Computed values

Within DFT (PBEsol), layered hexagonal MgMoN2 (+3% shear strain between [11-20] and [0001]) is found to have a threshold energy for strong absorption (10 per micrometer) of 2.134 eV, a R(589 nm) of 39.87 %, an index of refraction n for 589 nm light of 4.386, a 589 nm extinction coefficient of 0.409, an index of refraction n for 193 nm light of 2.486 and a 193 nm extinction coefficient of 2.063.
Within vdW-DF-C09, Li2SiTe3 [Imm2] is found to have a mean atomic volume of 29.5 Å³ per atom.
Within r2SCAN meta-GGA, Hf2W7 [P-3m1] is found to have a mean atomic volume of 16.8 Å³ per atom.
Within BEEF-vdW, Cu2ZnSnS4 [I-4] (+0.8% biaxial strain in the (110) plane) is found to have a mean atomic volume of 21.1 Å³ per atom. Experiment gives unstrained Cu2ZnSnS4 (I-4) a volume of 20.02 Å³/atom (293 K, diffraction).
Within HSE06 hybrid DFT, Al4N2AsSb [P-4m2] is found to have a calculated energy gap of 0.00 eV.
chalcopyrite CuBSe2 was studied in DFT (PBEsol), where its electron effective mass equals 0.42 m_e.
Y4SSe5 [C2/m] (on the lattice of Sc4SSe5) was studied in AM05, where its density of states within about 0.2 eV of the Fermi energy equals 0.174 states/eV per atom.
PbSnBi2 [Fm-3m] was studied in HLE17, where its density of states within about 0.2 eV of the Fermi energy equals 0.727 states/eV per atom and its Fermi velocity averaged over the Fermi surface equals 9.192 10⁵ m/s.
Within DFT (PBEsol), Ca8Co [Fm-3m] is found to have a G_VRH of 9.53 GPa, a modulus of elasticity (Hill average) of 24.49 GPa, a C11 of 25.99 GPa, a C12 of 15.39 GPa, a C44 of 14.12 GPa and a Poisson's ratio (Voigt–Reuss–Hill average) of 0.284.
Within DFT (PBEsol), tetragonal BaO2 [I4/mmm] is found to have a C33 of 146.9 GPa, a C44 of 28.98 GPa, a Poisson's ratio (Voigt–Reuss–Hill average) of 0.288, a v_L (polycrystal) of 4.782 km s⁻¹, a shear sound speed (polycrystalline) of 2.610 km s⁻¹ and an elastic Debye temperature θ_D of 341.9 K.
AgYS2O8 [C2/m] was studied in r2SCAN meta-GGA, where its Y-site bond length averaged over the 6 nearest neighbours equals 2.245 Å.
Within DFT (PBEsol), stannite Cu2ZnSiS4 [I-42m] is found to have an E_f of -0.59 eV per atom.
Ta6PtAl2 [P-62m] was studied in MACE-MPA-0 (machine-learned potential), where its C44 equals 74.49 GPa, its Poisson's ratio (Voigt–Reuss–Hill average) equals 0.377, its v_L (polycrystal) equals 4.524 km s⁻¹, its shear sound speed (polycrystalline) equals 2.012 km s⁻¹ and its elastic Debye temperature θ_D equals 260.8 K.
PdAuSn4 [P4/mmm] was studied in DFT (PBEsol), where its cell parameter a equals 4.620 Å, its c-axis lattice parameter equals 6.621 Å, its calculated density equals 9.146 g/cm³ and its mean nearest-neighbour (NN) spacing equals 2.820 Å.
Ti2Ru4Ni2Al3Si [I4mm] (-3% biaxial strain in the (001) plane) was studied in r2SCAN meta-GGA, where its mean atomic volume equals 12.6 Å³ per atom.
Within DFT-LDA, Hf2ZrTiN4 [C2/m] (+1% uniaxial strain along [100]) is found to have a density of states within about 0.2 eV of the Fermi energy of 0.365 states/eV per atom.
antifluorite K2SnCl6 was studied in DFT-LDA, where its mean atomic volume equals 25.0 Å³ per atom. In the lab, it shows a volume of 27.45 Å³/atom (diffraction).
UFe2P2 [P4/nmm] was studied in LDA+SOC, where its magnetic moment equals 0.01 μ_B/atom.
Mg4Li3Ge [R-3m] was studied in HSE06 hybrid DFT (remark: doubtful: it includes the strain energy of another functional's geometry), where its E_f equals -0.11 eV per atom.
Within r2SCAN meta-GGA, MgPb3S4 [C2/m] (+2% biaxial strain in the (001) plane) is found to have a calculated smallest direct gap of 1.623 eV.
Ca2Ni6Cu3Ag [Imm2] (-1.5% uniaxial strain along [001]) was studied in DFT (PBEsol), where its mean atomic volume equals 14.0 Å³ per atom.
Hf4Co2NiPt [Pmm2] was studied in PET-OMat-S (machine-learned potential), where its bulk modulus K equals 160 GPa.
Mo3Fe [Pm-3n] was studied in r2SCAN meta-GGA (remark: doubtful), where its spin polarization near E_F equals 4.33 %.
RbAlP [C2/m] (+1.6% uniaxial strain along [010], other dimensions held) was studied in HSE06 hybrid DFT, where its electron effective mass equals 0.45 m_e.